Computed values

Sn2PtS3Se3 in P3m1, at 1.5 GPa / optPBE-vdW / cell volume per atom: 23.0 Å^3/atom
LaAgAsF in P4/nmm / PET-MAD-S 1.6 (machine-learned potential) / isotropic shear modulus μ (Hill approximation): 37.31 GPa / Hill Young's modulus E<sub>H</sub>: 97.01 GPa / C<sub>11</sub>: 151.6 GPa / C<sub>12</sub>: 54.51 GPa / C<sub>13</sub>: 63.51 GPa / C<sub>33</sub>: 86.82 GPa
rhombohedral barium hexafluoroiridate(IV) (BaIrF<sub>6</sub>) in #166 / DFT (PBEsol) / density of states N(E) averaged over approximately E<sub>F</sub> ± 0.2 eV: 0.933 states/eV per atom / near-E<sub>F</sub> spin polarization: -97.89 % / largest atomic spin magnetic moment: 0.687 μB
monoclinic C<sub>8</sub>H<sub>28</sub>F<sub>10</sub>N<sub>4</sub>O<sub>2</sub>Ti<sub>2</sub> in #14 / MS0 (remark: not the ground state) / largest atomic spin magnetic moment: 0.000 μB
VSn2Pt2S10 in P-3m1 / PBEsol+DMFT / largest screened d-shell local moment in the paramagnetic phase: 1.173 μB / largest instantaneous d-shell magnetic moment: 2.023 μB / quasiparticle mass enhancement factor m*/m<sub>b</sub>: 2.040
Y3Co4As4 in Immm / r²SCAN+rVV10 / cell volume per atom: 16.5 Å^3/atom
trigonal W<sub>2</sub>VSe<sub>4</sub>Te<sub>2</sub> in #156 / r²SCAN+rVV10 / density of states N(E) averaged over approximately E<sub>F</sub> ± 0.2 eV: 0.078 states/eV per atom / near-E<sub>F</sub> spin polarization: -84.60 % / largest atomic spin magnetic moment: 1.100 μB
trigonal Sn<sub>3</sub>Cu<sub>7</sub>Ni<sub>2</sub> in #156, at a pressure of 20 GPa / r2SCAN meta-GGA / length of lattice vector a: 4.102 angstrom / length of lattice vector c: 10.10 angstrom / volumetric mass density: 10.36 g/cc / nearest-neighbor distance averaged over all atoms: 2.493 angstrom / shortest Sn–neighbor distance in the first coordination shell: 2.478 angstrom / distance from tin to the furthest atom in its first coordination sphere: 2.964 angstrom
orthorhombic Co<sub>3</sub>GeSi in #63, -1.6% biaxial strain parallel to (001) / DFT (PBEsol) / net spin moment: 0.25 μB/atom
monoclinic Mg<sub>2</sub>CaS<sub>3</sub> in #12 / HSE12 / K<sub>0</sub>: 73 GPa
rhombohedral CS<sub>14</sub> in #166 / DD-r²SCANH / calculated band-gap energy: 4.17 eV
tetragonal Al<sub>4</sub>CuTa<sub>5</sub> in #123 / DFT (PBEsol) / formation energy: -0.16 eV atom⁻¹
urea phase I (CH<sub>4</sub>N<sub>2</sub>O), at a pressure of 1 GPa / r²SCAN+D3(BJ) / calculated band-gap energy: 5.70 eV; vs measured: CH4N2O (P-421m) at ambient pressure: optical gap = 6.18 eV (optical data)
trigonal Ti<sub>3</sub>S<sub>2</sub>Se<sub>2</sub>Te<sub>2</sub> in #156 / DFT-LDA / calculated band-gap energy: 0.00 eV
rhombohedral B<sub>7</sub>N<sub>2</sub>P<sub>3</sub>As<sub>2</sub> in #160 / HSE06 hybrid DFT / calculated band-gap energy: 1.00 eV
tetragonal SnAlCuSe<sub>4</sub> in #82 / r2SCAN meta-GGA / formation energy: -0.61 eV atom⁻¹